DFT results

At the PET-MAD-S 1.6+D3(BJ) (machine-learned potential) level, cubic SrZrO3 [Pm-3m] shows an atomic volume of 14 Å^3/atom. Measurements on SrZrO3 (Pnma) find a volume of 13.79 Å³/atom (diffraction).
According to PBEsol, Hf3ZrSe8 [P-42m] has an atomic volume of 23 Å^3/atom.
According to revPBE, InGa2AlO6 [Cm] has a theoretical electronic band gap of 2.3 eV.
According to PBEsol, nantokite (cuprous chloride) (under uniaxial strain of +2% in the [001] direction) has a minimum optical phonon frequency ω_min at the Γ point (imaginary modes negative) of 164.2 1/cm.